Simulation summary

As measured, unstrained NbS (P-6m2) has a volume of 15.55 Å³/atom (diffraction). Within PET-MAD-S 1.6 (machine-learned potential), NbS (niobium sulfide) in P-6m2, #187 ((10-10)-plane biaxial strain: -2%) is found to have a volume of 15.4 Å³/atom.

Within r2SCAN+D3(BJ), C18H10F3NO6S4 in P-1, #2 (at 1 GPa) (remark: doubtful: the cell isn't fully relaxed; without LO-TO splitting) is found to have a highest zone-center phonon of 3226 cm-1.

Within r²SCAN, ilmenite TiNiO3 in R-3, #148 (+2% [0001] uniaxial strain, lateral dimensions fixed) is found to have a calculated band gap of 2.15 eV.

intermetallic CoAuAl in F-43m, #216 was studied in EAM (force field) (remark: not the ground state; without LO-TO splitting), where its highest zone-center phonon equals 231 cm-1.

LaNiO3 (lanthanum nickel oxide) in Imma, #74 ((001)-plane biaxial strain: -4.5%) was studied in PBEsol+DMFT, where its largest lasting moment of a d shell in the paramagnet equals 0.496 μB, its largest instantaneous moment of a d shell equals 1.328 μB and its mass enhancement of the quasiparticles equals 2.438.

intermetallic HfCdGa2 in P4/mmm, #123 was studied in r²SCAN, where its elastic Debye temperature equals 286.6 K.

Within r²SCAN, NiNbGe2 (nickel niobium germanide) in P4/nmm, #129 (opposite spins on successive (110) layers) (remark: doubtful: it includes the strain energy of another functional's geometry) is found to have an energy relative to the ferromagnetic start of 32.88 meV per Ni atom.

Within r²SCAN, Ge3Si in P2_1/m, #11 ((001)-plane biaxial strain: +2%) is found to have a longest distance from Si to its first shell of neighbours of 2.462 Å and a strain normal to the (001) plane of -0.725 %.

Bi2Ag2Ca2Se3S3 in Pm, #6 was studied in HSE06, where its calculated smallest direct gap equals 1.937 eV.

Experimentally, InTe (Fm-3m) has a volume of 29.22 Å³/atom (diffraction). InTe (indium telluride) in Fm-3m, #225 was studied in PBEsol, where its volume equals 29.2 Å³/atom.

Ti3TaAl2N2 (titanium tantalum aluminum nitride) in P-3m1, #164 (P-3m1 chemical order, 17% hetero-pairs) was studied in PET-OMat-S (machine-learned potential), where its volume equals 13.5 Å³/atom.

Within r²SCAN, LuCuO3 (lutetium copper oxide) in Pbcm, #57 is found to have a hole mass (harmonic mean over directions) of 1.142 m_e and a median energy of the optical transitions of 2.830 eV.